Compound & Symmetry & System & Theory & Result & lab value \\
\hline
CuS (copper(II) sulphide) & P6522 & - & GGA-PBE & formation energy -0.1 eV atom⁻¹ & CuS (hexagonal, P63/mmc): formation enthalpy = -53 kJ/mol, or -0.275 eV/atom \\
BaZr(BO3)2 (barium zirconium borate) & R-3c & - & HSE & calculated E_g^dir 6.15 eV; calculated density 4.36 g cm⁻³; ΔE vs. competing phases -26 meV atom⁻¹ & - \\
K2HfAs2 & Ibam & - & HSE & calculated VBM–CBM gap 1.3 eV & - \\
EuRhAs & Pnma & - & r²SCAN & average volume per atom 20 A^3/atom & - \\
IrAu3Zn4 & R3 & - & r²SCAN & formation energy -0.2 eV atom⁻¹ & - \\
Li4Ca3Si2N6 & C2/m & - & r²SCAN & calculated density 2.87 g cm⁻³; cohesive energy 4.53 eV atom⁻¹ & - \\
NaCaP & F-43m & - & r2SCANh & calculated E_g^dir 2.85 eV; calculated density 2.02 g cm⁻³; ΔE vs. competing phases -47 meV atom⁻¹ & - \\
Ba2BiTaO6 & R-3 & - & HSE & calculated VBM–CBM gap 3.6 eV & Ba2BiTaO6 (R-3): band gap = 3.2 eV (film, 40 nm, optical absorption) \\
CsMgBr3 (caesium magnesium bromide) & P63/mmc & - & HSEsol & calculated E_g^dir 5.33 eV; calculated density 4.09 g cm⁻³; ΔE vs. competing phases -30 meV atom⁻¹ & - \\
Ir3As2P4 & P21/c & - & r²SCAN & formation energy -0.7 eV atom⁻¹ & - \\
MnCo3N & Pm-3m & transition: Curie & PBE linear response & paramagnetic Curie temperature θ_p from linear-response theory 887 K; magnon bandwidth from linear-response theory 605 meV & - \\
Na5Fe4O8 & P1 & - & r2SCAN+rVV10 & calculated density 3.53 g cm⁻³; cohesive energy 4.49 eV atom⁻¹ & - \\
PaURu2 & F-43m & - & GGA-PBE & formation energy -0.2 eV atom⁻¹ & - \\
Cs2VP2 & Ibam & - & HSE & net spin moment 0.0 μB per atom & - \\
PrN (praseodymium(III) nitride) & P63/mmc & - & GGA-PBE & average volume per atom 21 A^3/atom & PrN (Fm-3m): volume = 16.93 Å³/atom (diffraction) \\
KOH & P4/nmm & - & r²SCAN & calculated density 2.30 g cm⁻³; ΔE vs. competing phases 40 meV atom⁻¹; cohesive energy 3.41 eV atom⁻¹ & KOH (P21/m): density = 2.1 g/cm³ (specific gravity), cohesive energy = 980.82 kJ/mol (enthalpy of atomisation at 298 K) \\